DFT results

Calculations on Bi3TeSe2 [P-3m1] with LDA yield a calculated E_LUMO − E_HOMO of 0.000 eV. Calculations on a substitutional Al impurity at the Hg site in ordered Cd0.5Hg0.5Se [No. 115] (under +0.5% of biaxial strain in the (001) plane, 12.5% Al) with PBE yield a length of lattice vector a of 4.435 angstrom, a lattice constant c of 6.140 angstrom, a ⟨d⟩ from the doped site to its 4 NNs of 2.462 angstrom and a relative change in volume per atom of -0.668 %. Calculations on wolframite-type MnMoO4 [No. 13] with HSE03 (remark: not the ground state) yield a calculated maximum gap around the Fermi energy of 1.074 eV, a calculated E_LUMO − E_HOMO of 1.074 eV and a maximum local spin moment of 4.423 μ_B. Calculations on the (100) surface of Sc2O3 [C2/m] (22.5 Å film) with HSE06 yield a calculated band-gap energy of 5.5 eV. When bulk Sc2O3 (Ia-3) is measured, the band gap is 6.0 eV (approximate). With HSE06, we obtain for ordered W0.5Mo0.5Se2 [No. 187] a calculated maximum gap around the Fermi energy of 1.410 eV and a calculated E_LUMO − E_HOMO of 1.410 eV. As measured, W0.5Mo0.5Se2 (monolayer, P63/mmc) has an optical gap of 1.65 eV (monolayer, 12 K, photoluminescence). With PBEsol, we obtain for the (11-20) surface of MgScGaO4 [R3m] (8.2 Å film) an electron affinity χ of 2.7 eV. With PBEsol, we obtain for a neutral Al-on-P antisite (site 4 of 6) in GaAlP2 [P3m1] (36-atom cell) a mean radial displacement of the defect's first coordination shell (positive outward) of 0.147 angstrom and a max. displacement of host atoms of 0.165 angstrom. Calculations on a sheet of PtSSe with LDA (remark: doubtful) yield an ionisation energy of 6.5 eV. With HSE06, we obtain for the (010) surface of Hg2ZnSTe2 [Imm2] (8.8 Å film) a calculated direct band gap of 1.284 eV. Calculations on a neutral Ga-on-In antisite (site 1 of 3) in Al4In7GaN12 [No. 156] (24-atom cell, from the pure elements) with LDA (remark: doubtful: it includes the strain energy of another functional's geometry) yield a formation enthalpy of -1.0 eV. With PBEsol, we obtain for Cu3ZnPd2 [No. 164] (remark: doubtful: the cell and its end members may not have kept one structure) an energy of mixing ΔE_mix (reference states: CuZn and CuPd, both in space group Pm-3m) of -54.36 meV/atom. Calculations on a (110) slab of B2 ScRu (6.8 Å film) with PBEsol yield an average DOS within approximately ±0.2 eV of the Fermi level of 1.248 states/eV per atom.